Simulation summary

RuPdGe (space group P4/nmm); r2SCAN (remark: doubtful); largest atomic spin magnetic moment 1.205 μ_B
VWSe<sub>4</sub> (space group P-6m2), at the lattice parameters of TaWSe<sub>4</sub>; PBE+D3(BJ); mean distance to the closest neighbouring atom 2.526 Å; V-site bond length averaged over the 6 nearest neighbours 2.501 Å
BaSb2 (space group P6/mmm); PBE+D3; wavenumber of the lowest-lying optical phonon at the Brillouin zone centre (negative if imaginary) -62.63 cm^-1
AlCu (space group P-6m2), -2% uniaxial strain along [1-100]; LDA; atomic volume 13 Å³ per atom; vs expt.: unstrained AlCu (C2/m): volume = 14.03 Å³/atom (diffraction)
La<sub>2</sub>SnN<sub>2</sub>S<sub>2</sub> (space group P-6m2), at 3 GPa; r2SCAN; lattice constant a 3.666 Å; c 11.97 Å; density 5.823 g/cm^3; mean distance to the closest neighbouring atom 2.480 Å; shortest Sn–neighbor distance in the first coordination shell 2.116 Å; distance from Sn to its farthest first-shell neighbor 2.116 Å
ZnSn<sub>3</sub>O<sub>4</sub>, free-standing 2D crystal; r2SCAN (remark: doubtful); VBM depth below vacuum 5.5 eV
Pb5STe4 (space group I4/mmm), +1% biaxial strain in the (001) plane; AM05; atomic volume 33 Å³ per atom
VSi5C6 (space group P-4m2), +0.75% uniaxial strain along [001]; r2SCAN; density of electronic states g(E) within roughly 0.4 eV on either side of the Fermi level 0.196 states/eV per atom
wurtzite cadmium monosulfide (space group P6<sub>3</sub>mc), -2% strain applied along the [11-20] axis; PBEsol; lattice constant a 4.138 Å; c 6.754 Å; density 4.863 g/cm^3; mean distance to the closest neighbouring atom 2.519 Å; shortest S–neighbor distance in the first coordination shell 2.519 Å; distance from S to its farthest first-shell neighbor 2.526 Å; vs expt.: unstrained CdS (greenockite, hexagonal, P63mc): density = 4.82 g/cm³; unstrained CdS (wurtzite, P63mc): a = 4.14, c = 6.75 Å
boron nitride, free-standing 2D crystal, +0.8% equibiaxial in-plane strain; PBEsol; VBM depth below vacuum 5.9 eV
CuZnS<sub>2</sub> (space group P-6m2); SevenNet-0 (machine-learned potential) (remark: doubtful: it includes the strain energy of another functional's geometry); ΔE<sub>f</sub> -0.3 eV per atom
Sr<sub>2</sub>BiNbO<sub>6</sub> (space group I4/m), at 5 GPa; MACE-MPA-0 (machine-learned potential); atomic volume 15 Å³ per atom
CsKBr2 (space group P-3m1), -0.75% biaxial strain in the (0001) plane; PBEsol (remark: without LO-TO splitting); highest optical phonon frequency at Γ 126 cm^-1
Cu<sub>2</sub>ScAlO<sub>4</sub> (space group P2/m); MACE-MPA-0 (machine-learned potential); incompressibility 148 GPa
BaCaPd<sub>4</sub>Bi<sub>4</sub> (space group I4/mmm); LDA; density of electronic states g(E) within roughly 0.2 eV on either side of the Fermi level 0.541 states/eV per atom
CoNi<sub>4</sub>Si<sub>10</sub> (space group R-3m), (0001) in-plane biaxial strain of -1.2%; LDA; strain perpendicular to the (0001) plane 0.819 %